Calculated properties

Calculations on CO2 in P42/mnm (at 1 GPa) with HSE06+D3 yield a lattice parameter c of 4.690 angstrom, a mass density of 1.777 g/cm³, an average nearest-neighbor distance of 1.161 angstrom, a d_min(O–first shell) of 1.161 angstrom and a distance from O to its farthest first-shell neighbor of 1.161 angstrom. As measured, CO2 (solid, Pa-3) at ambient pressure has a density of 1.53 g/cm³ (solid). With r²SCAN, we obtain for Pt₄Cu₃ in R3 (uniaxially strained by -1% along [11̄00]) a lattice parameter c of 6.622 angstrom, a mass density of 16.64 g/cm³, an average nearest-neighbor distance of 2.653 angstrom, a d_min(Cu–first shell) of 2.629 angstrom, a distance from Cu to its farthest first-shell neighbor of 2.732 angstrom and an avg. transverse strain εT of 0.373 %. With r²SCAN, we obtain for In₂Al₃P₅ in R3m ((101̄0) in-plane biaxial strain of +0.75%) a lattice parameter c of 49.36 angstrom, a mass density of 3.404 g/cm³, an average nearest-neighbor distance of 2.418 angstrom, a d_min(P–first shell) of 2.364 angstrom, a distance from P to its farthest first-shell neighbor of 2.571 angstrom and a perpendicular strain ε⊥ along the (101̄0) normal of -0.510 %. Calculations on Ta₄Nb₃W in P4/mmm (uniaxially strained by +0.8% along [100]) with r²SCAN yield a lattice parameter c of 13.15 angstrom, a mass density of 13.86 g/cm³, an average nearest-neighbor distance of 2.834 angstrom, a d_min(W–first shell) of 2.807 angstrom, a distance from W to its farthest first-shell neighbor of 2.807 angstrom and an avg. transverse strain εT of -0.293 %. With r²SCAN, we obtain for La₃AuN₃ in P4/mmm (uniaxially strained by +2.25% along [100]) a lattice parameter c of 9.072 angstrom, a mass density of 8.334 g/cm³, an average nearest-neighbor distance of 2.332 angstrom, a d_min(N–first shell) of 2.088 angstrom, a distance from N to its farthest first-shell neighbor of 2.684 angstrom and an avg. transverse strain εT of -0.575 %. With PBEsol, we obtain for Au4Cu3Zn in I4/mmm a lattice parameter c of 14.06 angstrom, a mass density of 14.98 g/cm³ and an average nearest-neighbor distance of 2.675 angstrom. Calculations on Y₆NiGe₂ in P6̄2m ((101̄0) in-plane biaxial strain of +1%) with r²SCAN yield a lattice parameter c of 4.272 angstrom, a mass density of 5.373 g/cm³, an average nearest-neighbor distance of 3.006 angstrom, a d_min(Y–first shell) of 2.922 angstrom, a distance from Y to its farthest first-shell neighbor of 3.520 angstrom and a perpendicular strain ε⊥ along the (101̄0) normal of -1.155 %. With r²SCAN, we obtain for Zn₂PbTe₄ in I4̄2m (remark: doubtful) a lattice parameter c of 12.59 angstrom and an average Pb-site bond length (4 nearest neighbors) of 2.930 angstrom. With PBEsol, we obtain for ErTi₂Ga₄ in I4/mmm ((001) in-plane biaxial strain of +0.5%) (remark: doubtful: the cell may not be fully relaxed) a lattice parameter c of 5.319 angstrom, a d_min(Er–first shell) of 2.880 angstrom, a distance from Er to its farthest first-shell neighbor of 2.880 angstrom and a perpendicular strain ε⊥ along the (001) normal of -0.871 %. Measurements on unstrained ErTi2Ga4 (YbMo2Al4 type, I4/mmm) find a = 6.706, c = 5.47 Å (powder diffraction). Calculations on Ge₄Sn₄S₂Te₅Se in P2/m ((001) in-plane biaxial strain of +3%) with r²SCAN (remark: doubtful) yield a lattice parameter c of 13.74 angstrom, an average nearest-neighbor distance of 2.956 angstrom, a d_min(S–first shell) of 2.804 angstrom, a distance from S to its farthest first-shell neighbor of 2.879 angstrom and a perpendicular strain ε⊥ along the (001) normal of -2.659 %. With r²SCAN, we obtain for BaMgIn₃ in I4̄m2 (uniaxially strained by -1.5% along [100]) a lattice parameter c of 12.64 angstrom, a mass density of 5.753 g/cm³, an average nearest-neighbor distance of 3.067 angstrom, a d_min(In–first shell) of 2.877 angstrom and a distance from In to its farthest first-shell neighbor of 2.970 angstrom. Calculations on ZnSnSb2 in I-42d (+3% uniaxial strain along [100]) with r²SCAN yield a lattice parameter c of 12.56 angstrom, a mass density of 5.567 g/cm³, an average nearest-neighbor distance of 2.703 angstrom, a d_min(Sn–first shell) of 2.841 angstrom, a distance from Sn to its farthest first-shell neighbor of 2.845 angstrom and an avg. transverse strain εT of -0.937 %. Measurements on unstrained ZnSnSb2 (chalcopyrite, I-42d) find a = 6.28, c = 12.56 Å and a density of 5.752 g/cm³ (X-ray). With r²SCAN, we obtain for CuAu-type LiBi (remark: doubtful) a lattice parameter c of 4.229 angstrom. Measurements on it find a = 3.361, c = 4.24 Å (α, L1_0). With r²SCAN, we obtain for KSnAs in P63mc (+2% biaxial strain in the (10-10) plane) a lattice parameter c of 13.07 angstrom, a mass density of 3.951 g/cm³, an average nearest-neighbor distance of 2.927 angstrom, a d_min(Sn–first shell) of 2.722 angstrom, a distance from Sn to its farthest first-shell neighbor of 2.750 angstrom and a perpendicular strain ε⊥ along the (101̄0) normal of -1.063 %. As measured, unstrained KSnAs (P63mc) has a = 4.102, c = 12.816 Å (diffraction). With r²SCAN, we obtain for Ti5Ru3 in P4/mmm (+2.4% biaxial strain in the (100) plane) a lattice parameter c of 12.98 angstrom, a mass density of 7.271 g/cm³, an average nearest-neighbor distance of 2.671 angstrom, a d_min(Ru–first shell) of 2.666 angstrom, a distance from Ru to its farthest first-shell neighbor of 2.686 angstrom and a perpendicular strain ε⊥ along the (100) normal of -1.156 %. With HSE06, we obtain for RbNiO₆I in P312 a lattice parameter c of 6.471 angstrom, a mass density of 4.455 g/cm³, an average nearest-neighbor distance of 1.978 angstrom, a d_min(Rb–first shell) of 2.878 angstrom and a distance from Rb to its farthest first-shell neighbor of 2.878 angstrom. With r²SCAN, we obtain for Pd₅Cu₄ in I4/mmm ((100) in-plane biaxial strain of +2%) a lattice parameter c of 3.774 angstrom, a mass density of 10.52 g/cm³, an average nearest-neighbor distance of 2.640 angstrom, a d_min(Pd–first shell) of 2.616 angstrom, a distance from Pd to its farthest first-shell neighbor of 2.871 angstrom and a perpendicular strain ε⊥ along the (100) normal of -1.833 %. Calculations on Pd₃Zn₂In in P4/mmm (uniaxially strained by -3.6% along [100]) with r²SCAN yield a lattice parameter c of 9.858 angstrom, a mass density of 10.34 g/cm³, an average nearest-neighbor distance of 2.671 angstrom, a d_min(Pd–first shell) of 2.633 angstrom, a distance from Pd to its farthest first-shell neighbor of 3.146 angstrom and an avg. transverse strain εT of 1.723 %. With r²SCAN, we obtain for La₂Pt₈NiPd in P6/mmm ((101̄0) in-plane biaxial strain of +1%) a lattice parameter c of 17.48 angstrom, a mass density of 15.11 g/cm³, an average nearest-neighbor distance of 2.712 angstrom, a d_min(Pd–first shell) of 2.724 angstrom, a distance from Pd to its farthest first-shell neighbor of 2.737 angstrom and a perpendicular strain ε⊥ along the (101̄0) normal of -0.949 %. Calculations on lithium barium orthosilicate (Li₂BaSiO₄) in I4̄2m ((100) in-plane biaxial strain of -2%) with r²SCAN yield a lattice parameter c of 6.888 angstrom, a mass density of 4.186 g/cm³, an average nearest-neighbor distance of 1.863 angstrom, a d_min(Li–first shell) of 2.037 angstrom, a distance from Li to its farthest first-shell neighbor of 2.142 angstrom and a perpendicular strain ε⊥ along the (100) normal of 1.977 %. With r²SCAN, we obtain for Mo2O3 in R-3c (+1% uniaxial strain along [11-20]) a lattice parameter c of 16.78 angstrom, a mass density of 7.552 g/cm³, an average nearest-neighbor distance of 2.051 angstrom, a d_min(O–first shell) of 2.051 angstrom, a distance from O to its farthest first-shell neighbor of 2.134 angstrom and an avg. transverse strain εT of -0.285 %. With r²SCAN, we obtain for MnRu₂Ga in R3̄m ((101̄0) in-plane biaxial strain of +1.5%) a lattice parameter c of 10.46 angstrom, a mass density of 10.05 g/cm³, an average nearest-neighbor distance of 2.571 angstrom, a d_min(Ga–first shell) of 2.571 angstrom, a distance from Ga to its farthest first-shell neighbor of 2.614 angstrom and a perpendicular strain ε⊥ along the (101̄0) normal of -0.902 %. Calculations on MnCu4Al5 in P4/mmm (-1.5% biaxial strain in the (100) plane) with PBEsol yield a lattice parameter c of 14.26 angstrom, a mass density of 5.845 g/cm³, an average nearest-neighbor distance of 2.522 angstrom, a d_min(Cu–first shell) of 2.534 angstrom, a distance from Cu to its farthest first-shell neighbor of 3.027 angstrom and a perpendicular strain ε⊥ along the (100) normal of 2.051 %. With HSE06, we obtain for CsIF₂ in P6₃/mmc (remark: doubtful: two programs disagree under PBEsol) a lattice parameter c of 12.88 angstrom. Calculations on MnFe₂Pt₂Ni₅ in P4/mmm (uniaxially strained by -0.5% along [100]) with PBEsol yield a lattice parameter c of 17.61 angstrom, a mass density of 11.93 g/cm³, an average nearest-neighbor distance of 2.503 angstrom, a d_min(Fe–first shell) of 2.474 angstrom, a distance from Fe to its farthest first-shell neighbor of 2.598 angstrom and an avg. transverse strain εT of 0.146 %. Calculations on Nb3Si2 in P4/mbm (+0.8% biaxial strain in the (100) plane) with r²SCAN yield a lattice parameter c of 3.531 angstrom, a mass density of 6.947 g/cm³, an average nearest-neighbor distance of 2.541 angstrom, a d_min(Nb–first shell) of 2.603 angstrom, a distance from Nb to its farthest first-shell neighbor of 2.700 angstrom and a perpendicular strain ε⊥ along the (100) normal of -0.569 %. With HSE06, we obtain for 6H-zinc sulphide ((101̄0) in-plane biaxial strain of -2%) a lattice parameter c of 18.42 angstrom, a mass density of 4.159 g/cm³, an average nearest-neighbor distance of 2.325 angstrom, a d_min(S–first shell) of 2.323 angstrom, a distance from S to its farthest first-shell neighbor of 2.340 angstrom and a perpendicular strain ε⊥ along the (101̄0) normal of 1.676 %. In the lab, unstrained ZnS (6H, P63mc) shows a = 3.82, c = 18.72 Å and a density of 4.099 g/cm³. With r²SCAN, we obtain for Ta₃B₂ in P4/mbm (uniaxially strained by +0.5% along [100]) a lattice parameter c of 3.288 angstrom, a mass density of 14.82 g/cm³, an average nearest-neighbor distance of 2.242 angstrom, a d_min(Ta–first shell) of 2.449 angstrom, a distance from Ta to its farthest first-shell neighbor of 2.818 angstrom and an avg. transverse strain εT of -0.101 %. Experiment gives unstrained Ta3B2 (P4/mbm) a density of 15 g/cm³ (X-ray). Experiment gives unstrained Ta3B2 (tetragonal, P4/mbm) c = 3.286 Å. Calculations on Mg3BN3 in P4/mmm (-0.75% biaxial strain in the (100) plane) with HSE06 yield a lattice parameter c of 7.800 angstrom, a mass density of 2.845 g/cm³, an average nearest-neighbor distance of 1.740 angstrom, a d_min(Mg–first shell) of 2.002 angstrom, a distance from Mg to its farthest first-shell neighbor of 2.241 angstrom and a perpendicular strain ε⊥ along the (100) normal of 0.190 %. Experiment gives Mg3BN3 (hexagonal, Mg3BN3(I), low-pressure phase, P63/mmc) a density of 2.4 g/cm³ (calculated from lattice parameters). Calculations on Nb₂Co₃Cu in R3̄m ((101̄0) in-plane biaxial strain of +2%) with r²SCAN yield a lattice parameter c of 11.69 angstrom, a mass density of 9.078 g/cm³, an average nearest-neighbor distance of 2.510 angstrom, a d_min(Nb–first shell) of 2.763 angstrom, a distance from Nb to its farthest first-shell neighbor of 2.954 angstrom and a perpendicular strain ε⊥ along the (101̄0) normal of -1.417 %. With r²SCAN, we obtain for KLaSn₂O₆ in P4/mmm (uniaxially strained by +2.4% along [100]) a lattice parameter c of 8.121 angstrom, a mass density of 6.239 g/cm³, an average nearest-neighbor distance of 2.191 angstrom, a d_min(O–first shell) of 2.001 angstrom, a distance from O to its farthest first-shell neighbor of 2.095 angstrom and an avg. transverse strain εT of -0.503 %. With PBEsol, we obtain for MnAu₂ in I4/mmm (remark: doubtful) a lattice parameter c of 8.613 angstrom. Experiment gives it a = 3.369, c = 8.756 Å (tetragonal).